{"formula": "Tl₂SnSe₃", "sg": "P1̄, triclinic", "experiment": "Tl2SnSe3 (tetragonal): density = 7.23 g/cm³ (calculated from X-ray cell)", "xc": "PBEsol", "unit-cell edge length a [Å]": 6.453, "b-axis length [Å]": 7.136, "unit cell dimension c [Å]": 7.952, "mass density [g/cm3]": 7.271, "nearest-neighbor distance averaged over all atoms [Å]": 2.729}
{"formula": "In₅N₂P₂As", "sg": "I4̄m2, tetragonal", "case": "(001) biaxial strain, ε = -2%", "xc": "PBEsol", "unit-cell edge length a [Å]": 3.865, "unit cell dimension c [Å]": 28.31, "mass density [g/cm3]": 5.803, "nearest-neighbor distance averaged over all atoms [Å]": 2.344, "d_min(P–first shell) [Å]": 2.491, "largest P–ligand distance in the first coordination shell [Å]": 2.495}
{"formula": "ordered Mo₀.₅W₀.₅O₃", "sg": "P4mm, tetragonal", "xc": "PBE", "unit-cell edge length a [Å]": 5.312, "unit cell dimension c [Å]": 4.095, "mass density [g/cm3]": 5.401, "nearest-neighbor distance averaged over all atoms [Å]": 1.812}
{"formula": "ordered AlAs₀.₇₅Sb₀.₂₅", "sg": "Cm, monoclinic", "case": "(010) biaxial strain, ε = +0.5%", "xc": "PBE", "unit-cell edge length a [Å]": 13.80, "b-axis length [Å]": 4.132, "unit cell dimension c [Å]": 7.209, "mass density [g/cm3]": 3.729, "nearest-neighbor distance averaged over all atoms [Å]": 2.511, "d_min(As–first shell) [Å]": 2.472}
{"formula": "ordered Mg₀.₅Cd₀.₅Te", "sg": "R3m, rhombohedral", "xc": "PBEsol", "unit-cell edge length a [Å]": 4.576, "unit cell dimension c [Å]": 22.34, "mass density [g/cm3]": 4.820, "nearest-neighbor distance averaged over all atoms [Å]": 2.794, "minimum pair distance r_min around Cd sites [Å]": 2.810}
{"formula": "Tm₂Pr₃Fe₂", "sg": "C2/c, monoclinic", "xc": "PBE", "unit-cell edge length a [Å]": 16.00, "b-axis length [Å]": 6.424, "unit cell dimension c [Å]": 7.137, "interaxial angle β in the conventional cell [deg]": 95.40}
{"formula": "WC-type MoP", "case": "(0001) biaxial strain, ε = -2.4%", "experiment": "unstrained MoP (P-6m2): density = 7.5 g/cm³; unstrained MoP (hP2, P-6m2): a = 3.23 Å", "xc": "PBE", "unit-cell edge length a [Å]": 3.163, "unit cell dimension c [Å]": 3.246, "mass density [g/cm3]": 7.493, "nearest-neighbor distance averaged over all atoms [Å]": 2.443, "d_min(P–first shell) [Å]": 2.443, "largest P–ligand distance in the first coordination shell [Å]": 2.443}
{"formula": "Ga₅AlSb₆", "sg": "Cm, monoclinic", "xc": "PBEsol", "unit-cell edge length a [Å]": 14.36, "b-axis length [Å]": 4.332, "unit cell dimension c [Å]": 12.24, "mass density [g/cm3]": 5.331, "nearest-neighbor distance averaged over all atoms [Å]": 2.649, "interaxial angle β in the conventional cell [deg]": 115.2}
{"formula": "Al6NP3Sb2", "sg": "P3m1", "case": "at 6 GPa", "xc": "r²SCAN", "unit-cell edge length a [Å]": 3.809, "unit cell dimension c [Å]": 19.07, "mass density [g/cm3]": 3.551, "nearest-neighbor distance averaged over all atoms [Å]": 2.276, "d_min(Sb–first shell) [Å]": 2.508, "largest Sb–ligand distance in the first coordination shell [Å]": 2.604}
{"formula": "ordered Sn₁.₅Si₀.₅C", "sg": "P3m1, trigonal", "case": "under 3 GPa", "xc": "PBE", "unit-cell edge length a [Å]": 3.288, "unit cell dimension c [Å]": 11.81, "mass density [g/cm3]": 6.131, "nearest-neighbor distance averaged over all atoms [Å]": 2.172, "mean distance between the Sn site and its first-shell neighbors [Å]": 2.236}
{"formula": "cubic Sr₂ZnMoO₆", "xc": "PBEsol", "unit-cell edge length a [Å]": 7.911, "mass density [g/cm3]": 5.803, "nearest-neighbor distance averaged over all atoms [Å]": 2.099, "d_min(O–first shell) [Å]": 1.906, "largest O–ligand distance in the first coordination shell [Å]": 2.049}
{"formula": "TiNbO₄", "sg": "I4̄m2, tetragonal", "case": "(001) biaxial strain, ε = +2.4%", "xc": "PBEsol", "unit-cell edge length a [Å]": 3.995, "unit cell dimension c [Å]": 9.175, "mass density [g/cm3]": 4.645, "nearest-neighbor distance averaged over all atoms [Å]": 1.996, "d_min(O–first shell) [Å]": 1.994, "largest O–ligand distance in the first coordination shell [Å]": 2.020}
{"formula": "SrTi₂B₂O₇", "sg": "R32, rhombohedral", "xc": "PBEsol", "unit-cell edge length a [Å]": 5.101, "unit cell dimension c [Å]": 24.96, "mass density [g/cm3]": 2.808, "nearest-neighbor distance averaged over all atoms [Å]": 1.585, "d_min(Ti–first shell) [Å]": 1.812, "largest Ti–ligand distance in the first coordination shell [Å]": 1.946}
{"formula": "D022 VPd₃", "experiment": "a = 3.847, c = 7.753 Å (D022)", "xc": "PBEsol", "unit-cell edge length a [Å]": 3.815, "unit cell dimension c [Å]": 7.705, "mass density [g/cm3]": 10.96, "nearest-neighbor distance averaged over all atoms [Å]": 2.698}
{"formula": "AlBP₂", "sg": "P6̄m2, hexagonal", "case": "under 1.5 GPa", "xc": "PBE+D3(BJ)", "unit-cell edge length a [Å]": 3.264, "unit cell dimension c [Å]": 24.74, "mass density [g/cm3]": 2.902, "nearest-neighbor distance averaged over all atoms [Å]": 2.106, "d_min(P–first shell) [Å]": 1.885, "largest P–ligand distance in the first coordination shell [Å]": 2.411}
{"formula": "K2CoV2O7", "sg": "P-421m", "experiment": "a = 8.457, c = 5.573 Å (powder X-ray diffraction)", "xc": "PBE+U", "unit-cell edge length a [Å]": 8.578, "unit cell dimension c [Å]": 5.718}